Computed values

Calculations on Hf$_{2}$Ni$_{2}$Sn (No. 127) (uniaxial [001] strain of -0.5%) with GGA-PBE yield a V/N of 17.0 Å3/atom.

Measurements on Na2CO3 (C2/m) find a volume of 11.52 Å³/atom (diffraction). Calculations on Na$_{2}$CO$_{3}$ (No. 12) with r²SCAN yield a V/N of 11.2 Å3/atom.

Measurements on AgCl (Fm-3m) find a volume of 21.33 Å³/atom (diffraction). With GGA-PBE, we obtain for rock-salt AgCl (No. 225) a V/N of 22.0 Å3/atom.

In experiments on GaP (F-43m), the volume is 20.24 Å³/atom (diffraction). Calculations on hexagonal GaP with GFN1-xTB (tight binding) yield a V/N of 22.5 Å3/atom.

Calculations on ordered In$_{0.5}$Ga$_{0.5}$AlO$_{3}$ (Cm, #8) (biaxially strained by +0.75% in the (010) plane) with MACE-MPA-0 (machine-learned potential) yield a V/N of 11.3 Å3/atom.

With AM05, we obtain for InBSb$_{2}$ (No. 160) a V/N of 25.7 Å3/atom.

Calculations on In$_{2}$GaAlO$_{6}$ (No. 187) (-4.5% biaxial strain parallel to (0001)) with MACE-MPA-0 (machine-learned potential) yield a V/N of 11.0 Å3/atom.

With GGA-PBEsol, we obtain for CdInAlO4 (R3m) (+1% uniaxial strain along [11-20]) a V/N of 12.3 Å3/atom.

Calculations on Al$_{4}$TeSe$_{2}$S (No. 156) with SevenNet-0+D3(BJ) (machine-learned potential) yield a V/N of 25.1 Å3/atom.

Calculations on Hg$_{2}$SSe (No. 166) with SevenNet-0 (machine-learned potential) yield a V/N of 23.3 Å3/atom.

Experimentally, CsI (Pm-3m) has a volume of 47.62 Å³/atom (diffraction). Calculations on cubic CsI with GGA-PBE yield a V/N of 50.7 Å3/atom.

Experimentally, InBi (P4/nmm) has a volume of 29.88 Å³/atom (diffraction). With WC, we obtain for zinc-blende InBi a V/N of 38.5 Å3/atom.

With GGA-PBE, we obtain for Ba$_{2}$SrTi$_{3}$O$_{9}$ (No. 65) (uniaxial [001] strain of -1.5%) a V/N of 12.7 Å3/atom.

Calculations on ScGaN$_{2}$ (No. 166) (+0.5% biaxial strain parallel to (0001)) with PET-MAD-S 1.6 (machine-learned potential) yield a V/N of 10.4 Å3/atom.

In the lab, Nd2CuO4 (I4/mmm) shows a volume of 13.57 Å³/atom (293 K, diffraction). Calculations on T′-Nd$_{2}$CuO$_{4}$ (No. 139) with SevenNet-0 (machine-learned potential) yield a V/N of 13.9 Å3/atom.

With SCAN, we obtain for InPbSi (No. 194) (under 1.5 GPa pressure) a V/N of 23.6 Å3/atom.